Computed values

When a (110) thin film of titanium(IV) oxide (about 10 Å thick, with selenium in place of the outermost oxygen) is calculated with DFT-LDA (remark: doubtful), the density of states within about 0.2 eV of the Fermi level is 0.302 states/eV per atom and the spin polarisation near the Fermi level is 18.94 %.
We ran r²SCAN on the (110) surface of CsCl-type TlI in Pm-3m (8.9 Å film) and found that its electron affinity is 3.59 eV. Measurements on TlI (Cmcm) find an electron affinity of 3 eV.
When the (111) surface of MnCo3 in Pm-3m (7.9 Å film) is calculated with vdW-DF-C09 (remark: doubtful), the surface energy is 3.33 J/m².
We ran vdW-DF-cx+U on the Fe_Ga defect (next to 1 As and 3 Sb) in AlGa2As2Sb in No. 156 (substitution level 1/8) (remark: doubtful: the moment doesn't fit the electron count, so bands are partly filled on this k-mesh) and found that its net spin moment of the cell is 3.22 μB and its largest spin moment on one atom is 3.114 μB.
When the (1 0 0) surface of SnSi2Ge3 in No. 119 (4.1 Å film with H-terminated surfaces) is calculated with GGA-PBEsol, the ionization potential is 4.67 eV.
When Ta3Ge4Si2 in No. 21 is calculated with GGA-PBEsol, the energy of formation is -0.40 eV per atom.
We ran WC on the O_i⁰ defect in NbLaBa2O6 in No. 12 (supercell size: 30 atoms) and found that its calculated widest gap near the Fermi level is 2.896 eV and its calculated gap between filled and empty levels is 2.896 eV.
We ran GGA-PBE on the (1 1 0) surface of ordered Sb2Se1.5Te1.5 in No. 2 (slab thickness = 7.0 Å) (remark: doubtful: it includes the strain energy of another functional's geometry) and found that its surface energy is 0.15 J/m².
When the (0001) surface of Ag3Au in No. 194 (slab thickness = 9.4 Å) is calculated with GGA-PBEsol, the surface energy is 0.97 J/m².
We ran GGA-PBE on the C_i⁰ defect in NiPtFe in No. 8 (supercell size: 36 atoms) and found that its largest shift of a host atom is 0.153 Å.
When the (001) surface of Pd4Se in P-421c (11.3 Å film) is calculated with r²SCAN, the work function is 4.73 eV.
We ran revTPSS on the (001) surface of InI in Cmcm (11.7 Å film) and found that its ionization potential is 5.30 eV.
When ditantalum pentoxide in No. 59 is calculated with HSE06@PBE, the calculated smallest direct gap is 4.496 eV. Measurements on Ta2O5 (Amm2) find a band gap of 4.0 eV (powder, diffuse reflectance).
We ran GGA-PBEsol on the (11-20) surface of Mg2CdZnS4 in R-3m (5.5 Å film) and found that its work function is 4.70 eV.
We ran GGA-PBE on the (11-20) surface of ordered Sn0.5Ge0.5S0.5Te0.5 in No. 160 (slab thickness = 4.1 Å) and found that its ionization potential is 4.78 eV.
When a (010) film of ZrO2 (about 8 Å thick, with Sn for the outermost Zr) is calculated with r²SCAN, the calculated band gap is 2.00 eV.
When the (1 1 1) surface of Mg3Pd in No. 221 (slab thickness = 4.8 Å) is calculated with DFT-LDA (remark: doubtful), the density of states within about 0.2 eV of the Fermi level is 0.513 states/eV per atom.
When the C_Si⁰ defect in ordered Sn0.2Si0.8C in No. 82 (40 atoms per supercell, pure elements as reference) is calculated with PET-OMat-S (machine-learned potential), the defect formation energy is 3.69 eV.
When the (0 0 1) surface of Nb2Ta in No. 69 (slab thickness = 21.1 Å) is calculated with GGA-PBE, the density of states within about 0.2 eV of the Fermi level is 1.387 states/eV per atom.
When SbScSe2Te in R3m is calculated with HSE, the calculated smallest direct gap is 0.754 eV.
When Al2Ga2SbAs3 in Cmm2 is calculated with GFN1-xTB (tight binding), the shear modulus (Hill average) is 22.65 GPa, the Young's modulus (Hill average) is 60.39 GPa, the highest zone-centre vibration of the computed cell is 335.1 cm⁻¹, the energy of mixing from Al4SbAs3 and Ga4SbAs3 in the P-43m structure is -29.71 meV/atom, the Poisson's ratio (Hill average) is 0.333 and the Vickers hardness (empirical estimate) is 3.420 GPa.
We ran GGA-PBE on the (1 0 0) surface of Hf3Ge2 in No. 127 (slab thickness = 10.7 Å) and found that its work function is 3.95 eV.
When SnTiSrBaO6 in No. 47 is calculated with HSE (remark: doubtful: it includes the strain energy of another functional's geometry), the energy of mixing from Ba2TiSnO6 and Sr2TiSnO6 in the P4/mmm structure is 2.224 meV/atom.
When the (001) surface of rock-salt ZnO in Fm-3m (10.7 Å film) is calculated with PBE+D3(BJ) (remark: doubtful: it includes the strain energy of another functional's geometry), the surface energy is 0.94 J/m².